ferroelectric NaNO2 / PBE+D3, Reuss's bound, as under hydrostatic pressure / incompressibility: 26 GPa; vs experiment: bulk modulus = 21.9 GPa (single crystal, X-ray diffraction in a diamond anvil cell)
alpha-PbAlO(BO3) / LAK / incompressibility: 89 GPa
fcc Ni / r²SCAN+rVV10 / incompressibility: 228 GPa; vs experiment: bulk modulus = 180 GPa (fcc)
rock-salt TiC (space group Fm-3m, #225) / vdW-DF3-opt2 / incompressibility: 261 GPa; vs experiment: bulk modulus = 242 GPa (cubic, polycrystal, 293 K)